At the PBEsol level, a (100) thin film of FeAs₂ (iron diarsenide) (~10 Å thick, outermost As replaced by Bi) shows a density of states within about 0.2 eV of the Fermi energy of 0.654 states/eV per atom, a spin polarisation near the Fermi level of -14.14 % and a max. atomic spin moment ms of 1.284 Bohr magnetons.
At the LDA level, the rhombohedral antimony(0001) surface [No. 166] (18.4 Å thin film) shows a density of states within about 0.2 eV of the Fermi energy of 0.104 states/eV per atom.
At the r2SCAN level, the (100) surface of Sr4PdPb [Pmn21] (5.3 Å film) shows a density of states within about 0.2 eV of the Fermi energy of 0.798 states/eV per atom.
According to r2SCAN, the (001) surface of FeB-type MnB [Pnma] (8.1 Å film) has a density of states within about 0.2 eV of the Fermi energy of 0.503 states/eV per atom, a spin polarisation near the Fermi level of -3.58 % and a max. atomic spin moment ms of 3.157 Bohr magnetons.
According to LDA (VWN), an isolated sheet of SnSTe [No. 156] (1-layer) has a density of states within about 0.2 eV of the Fermi energy of 0.400 states/eV per atom.
At the LDA level, hcp nickel shows a density of states within about 0.2 eV of the Fermi energy of 2.023 states/eV per atom, an average electron speed at the Fermi level of 2.090 10⁵ m/s, a spin polarisation near the Fermi level of -82.21 % and a max. atomic spin moment ms of 0.586 Bohr magnetons. In experiments on Ni (Fm-3m), the ordered moment is 0.6 μB (for Ni, reduced to saturation at 0 K).
According to PBE, the MoWGe₂Si₂(010) surface [No. 38] (7.0 Å thin film) (remark: doubtful) has a density of states within about 0.2 eV of the Fermi energy of 0.689 states/eV per atom.
According to rev-vdW-DF2, an isolated sheet of BiFeSbTe₄ [No. 160] (1-layer) has a density of states within about 0.2 eV of the Fermi energy of 0.732 states/eV per atom, a spin polarisation near the Fermi level of -54.48 % and a max. atomic spin moment ms of 3.088 Bohr magnetons.